1. BeOs₂Si, slab model of the (110) surface, thickness t ≈ 8 Å (ordered-cell indices), Cd substitution at the outermost Be sites: GGA-PBEsol work function 4.47 eV
2. Al₂NP(112̄0) slab [R3m], 5.2 Å thick film: PET-OMat-S (machine-learned potential) surface energy γ 0.76 J/m2
3. ordered PbS₀.₂₅Se₀.₇₅ [R3̄m], point defect As_Se (site 1 of 2), 1 in every 12 substituted: DFT-LDA energy of substitution 1.28 eV
4. Co₂Ni₂Cu(001) slab [Immm], 18.6 Å thick film: GGA-PBEsol work function 4.58 eV
5. Fe₅Ni(112̄0) slab [R3̄m], 7.8 Å thick film: GGA-PBE work function 4.10 eV
6. Li2VAlO4 [Pmmn], (100) surface, 8.1 Å film: r²SCAN+D3(BJ) magnetic moment 0.25 μ_B/atom
7. HInO₂ [Pmn2₁]: PBE0@PBE computed bandgap 4.21 eV [observed: optical gap 3.7 eV (at an unstated temperature, by diffuse reflectance, on a powder)]
8. NiCu3 [Cmmm], neutral Cu vacancy (next to 10 Cu and 2 Ni), 32-atom cell, Cu-rich: GGA-PBEsol formation energy E_f 1.28 eV
9. MnFePdNi [Ama2]: PET-OMat-S (machine-learned potential) average volume per atom 13.1 A^3/atom
10. germanium(110) slab, H-terminated 8.0 Å slab: GGA-PBE surface energy γ relative to the bulk crystal and gas-phase H₂ 0.354 J/m2
11. PdTeSe [P3m1], (11-20) surface, 3.9 Å film: PET-OMAD-S (machine-learned potential) surface energy γ 0.57 J/m2
12. Al₃P₂As [P3m1]: GGA-PBE average volume per atom 21.8 A^3/atom
13. Ge₇SeTe₆ [R3], neutral point defect Se_Te (site 1 of 2), 28 atoms/cell: r2SCAN meta-GGA average nearest-neighbor outward relaxation at the defect site -0.061 angstrom, maximum host-atom displacement 0.128 angstrom
14. 4H-carborundum, neutral point defect Siᵢ, 32-atom supercell, C-rich conditions: LAK (remark: doubtful: it includes the strain energy of another functional's geometry) formation energy E_f 11.55 eV
15. calcite-type gallium orthoborate, point defect Mg_Ga, 1 in every 8 substituted: GGA-PBEsol (remark: doubtful) total spin magnetic moment of the cell 0.980 Bohr magnetons
16. ordered GaAs₀.₅Sb₀.₅ [P3m1]: r2SCAN meta-GGA mean density of states in a window of roughly ±0.4 eV centred on E_F 0.034 states/eV per atom
17. Mo₂Re(100) slab [Fmmm], 6.2 Å thick film: DFT-LDA work function 4.34 eV
18. In3GaP4 [R3m], (11-20) surface, 10.2 Å film: PBE+D3 computed minimum direct band gap 1.379 eV [observed: In0.75Ga0.25P (P63mc): band gap 1.6 eV (nanostructure, 10 K, photoluminescence assigned to band-to-band emission)]
19. TiTaRu₂(110) slab [P4/mmm], 6.5 Å thick film: rev-vdW-DF2 (remark: doubtful: it includes the strain energy of another functional's geometry) surface energy γ 2.62 J/m2
20. InGa₂Al₃P₆ [Cm]: PET-MAD-S 1.6 (machine-learned potential) Hill-averaged shear modulus G_H 44.36 GPa, E_Hill 111.5 GPa, highest zone-center phonon frequency of the computed cell 425.8 cm^-1, GaAlP₂–InAlP₂ mixing energy (R3m endmembers as reference) -2.266 meV atom⁻¹, Poisson's ratio ν_H in the Hill approximation 0.257, hardness (Vickers, empirical estimate) 6.698 GPa
21. NbWO4, (100) film, about 10 Å thick ({110} on the underlying tetragonal axes): PBEsol+D3(BJ)-ATM+SOC work function 4.59 eV
22. NiSi [Pmmn]: LDA (VWN) DOS at the Fermi level 0.272 states/eV per atom, average Fermi velocity 5.897 10⁵ m/s
23. fluorite CdF2 [Fm-3m], (110) surface, 5.6 Å film: optB86b-vdW computed minimum direct band gap 3.171 eV [observed: bulk CdF2 (Fm-3m): smallest direct gap 8.7 eV]
24. GeCrTe₃ [R3̄], two-dimensional structure, 2-layer-thick film: rev-vdW-DF2 ionization potential 5.13 eV